HfZrGeSnO8 (I-4), neutral hydrogen in an interstitial position, 24-atom simulation cell | DFT-r2SCAN (remark: doubtful) | theoretical widest gap near the Fermi level 1.969 eV
Cd2GeSiO6 (R3), bismuth on the silicon site, substituted fraction x = 1/4 | DFT-HSE06 | theoretical widest gap near the Fermi level 1.266 eV | theoretical gap between filled and empty levels 0.634 eV | net spin moment of the cell 0.993 μB | largest spin moment on one atom 0.185 μB
tetragonal GeO2, iron on the germanium site, 12.5% Fe-doped | DFT-PBE | theoretical widest gap near the Fermi level 0.567 eV | theoretical gap between filled and empty levels 0.567 eV; vs experiment: undoped GeO2 (rutile, P42/mnm): band gap = 4.68 eV
rock-salt PbSe (Fm-3m) | DFT (LDA) | theoretical widest gap near the Fermi level 0.301 eV | theoretical gap between filled and empty levels 0.301 eV; vs experiment: band gap = 0.27 eV (approximate)
PbSiC2 (R3m), antimony on the lead site, biaxially strained by -1% in the ordered crystal's own (0001) plane, 1 out of 7 | PBE+D3(BJ) | theoretical widest gap near the Fermi level 0.591 eV | theoretical gap between filled and empty levels 0.000 eV
Nb2O5 (Pbam) | vdW-DF-cx | theoretical widest gap near the Fermi level 2.405 eV | theoretical gap between filled and empty levels 2.405 eV; vs experiment: Nb2O5 (U3O8 type): band gap = 3.3 eV
Sc2Ge2Te5 (P-3m1) | HSEsol | theoretical widest gap near the Fermi level 1.107 eV | theoretical gap between filled and empty levels 1.107 eV
AlGaMgO4 (R3m), nitrogen on the oxygen site (next to 1 Ga and 3 Mg), 25% N-doped | HSE06+D3(BJ) | theoretical widest gap near the Fermi level 1.133 eV | theoretical gap between filled and empty levels 0.000 eV | net spin moment of the cell 1 μB | largest spin moment on one atom 0.718 μB
2H-WSe2 (P6_3/mmc), chlorine on the selenium site, 1-in-16 doping, with -0.5% equibiaxial strain parallel to (0001) | PBE+D3(BJ) | theoretical widest gap near the Fermi level 0.690 eV | theoretical gap between filled and empty levels 0.000 eV; vs experiment: undoped WSe2 (2H, P63/mmc): band gap = 1.2 eV (bulk, indirect)
hexagonal Na3Bi (P63/mmc), neutral Bi vacancy, 24-atom cell | DFT-PBEsol | theoretical widest gap near the Fermi level 0.472 eV | theoretical gap between filled and empty levels 0.000 eV; vs experiment: Na3Bi (P63/mmc): band gap = 0.36 eV (film, 1 layer, 5 K, scanning tunnelling spectroscopy)
Sb2SeTe2 (R3m), titanium on the antimony site (next to 3 Se and 3 Te), substituted fraction x = 1/14 | DFT (LDA) | theoretical widest gap near the Fermi level 0.472 eV | theoretical gap between filled and empty levels 0.000 eV; vs experiment: undoped Sb2SeTe2 (alloy, R-3m): band gap = 0.42 eV (98 K, FTIR)
SrC2-II, neutral carbon vacancy, 24-atom simulation cell | HSE06@PBE (remark: doubtful) | theoretical widest gap near the Fermi level 1.223 eV
wurtzite GaN (P63mc), S substituting for N, under -0.75% of biaxial strain in the (0001) plane, 1 in 18 | DFT (LDA) | theoretical widest gap near the Fermi level 1.883 eV | theoretical gap between filled and empty levels 0.000 eV; vs experiment: undoped GaN (wurtzite, P63mc): band gap = 3.39 eV (298 K)
ZnSiN2 (R3m), gallium on the silicon site, substituted fraction x = 1/7 | DFT-PBEsol | theoretical widest gap near the Fermi level 0.921 eV | theoretical gap between filled and empty levels 0.000 eV
K2MgZnF6 (Fm-3m), Tl substituting for Mg, 25% Tl | HSEsol | theoretical widest gap near the Fermi level 3.387 eV | theoretical gap between filled and empty levels 1.324 eV | net spin moment of the cell 1 μB | largest spin moment on one atom 0.216 μB
AgInTe2 (I-42d), neutral Te vacancy, 32-atom cell | DFT (LDA) | theoretical widest gap near the Fermi level 0.312 eV | theoretical gap between filled and empty levels 0.312 eV; vs experiment: undoped AgInTe2 (I-42d): band gap = 1.04 eV
C (Fd-3m), substitutional arsenic dopant, substituted fraction x = 1/54 | DFT-PBE | theoretical widest gap near the Fermi level 3.742 eV | theoretical gap between filled and empty levels 0.000 eV; vs experiment: undoped C (diamond II, Fd-3m): band gap = 5.47 eV
Sr6Si4Sb7Se (P1), close pair | DFT-r2SCAN | theoretical widest gap near the Fermi level 0.783 eV | theoretical gap between filled and empty levels 0.000 eV
In2GaP3 (Imm2) | r2SCAN+D3(BJ)-ATM | theoretical widest gap near the Fermi level 1.270 eV | theoretical gap between filled and empty levels 1.270 eV
SnGeSi2O8 (Cmmm), neutral Ge-on-Si antisite, 24-atom cell | HSE06@PBE | theoretical widest gap near the Fermi level 3.941 eV | theoretical gap between filled and empty levels 3.941 eV
Na3In2CoO6 (C2/m), N substituting for O (6-fold site), 5.56% N | DFT-HSE06 (remark: doubtful) | theoretical widest gap near the Fermi level 1.964 eV
monoclinic Li2ZrO3, lead on the lithium site (site 2 of 2), substituted fraction x = 1/12 | SCAN | theoretical widest gap near the Fermi level 2.937 eV | theoretical gap between filled and empty levels 0.486 eV; vs experiment: undoped Li2ZrO3 (C2/c): smallest direct gap = 5.5 eV (powder, UV-vis diffuse reflectance)
K4Br3Cl (Im-3m), neutral potassium vacancy, 32-atom simulation cell | DFT-r2SCAN | theoretical widest gap near the Fermi level 5.142 eV | theoretical gap between filled and empty levels 0.000 eV
Sr2ZrSnO6 (I4/m), nitrogen on the oxygen site (6-fold site), 8.33% N-doped | DFT-r2SCAN | theoretical widest gap near the Fermi level 3.518 eV
Al3P2As (C222), neutral Al interstitial, 24-atom cell | DFT-PBEsol | theoretical widest gap near the Fermi level 0.461 eV | theoretical gap between filled and empty levels 0.000 eV
Hf2N2O (C2/m), neutral hafnium vacancy (next to 4 N and 3 O), 30-atom simulation cell | HSE06@PBE (remark: doubtful) | theoretical widest gap near the Fermi level 1.406 eV
GeSi3O8 (Immm) | DFT-PBE | theoretical widest gap near the Fermi level 3.537 eV | theoretical gap between filled and empty levels 3.537 eV
NbN (I4_1md) | AM05 | theoretical widest gap near the Fermi level 0.270 eV | theoretical gap between filled and empty levels 0.270 eV; vs experiment: NbN (Fm-3m): band gap = 0 eV (a metal, no gap)
Ta2O5 (Pmmn), fluorine on the oxygen site (site 2 of 3), 10% F-doped | AM05 | theoretical widest gap near the Fermi level 1.474 eV | theoretical gap between filled and empty levels 0.000 eV; vs experiment: undoped Ta2O5 (phase not stated): band gap = 4.2 eV (300 K)
Cd4SSe3 (Cm) | PBE+D3 | theoretical widest gap near the Fermi level 0.833 eV | theoretical gap between filled and empty levels 0.833 eV
In2GeSiO7 (Cm), neutral O vacancy (site 4 of 5), 33-atom cell | mBJ | theoretical widest gap near the Fermi level 3.832 eV | theoretical gap between filled and empty levels 3.832 eV
Al2SbAs (P-4m2) | HSEsol | theoretical widest gap near the Fermi level 1.271 eV | theoretical gap between filled and empty levels 1.271 eV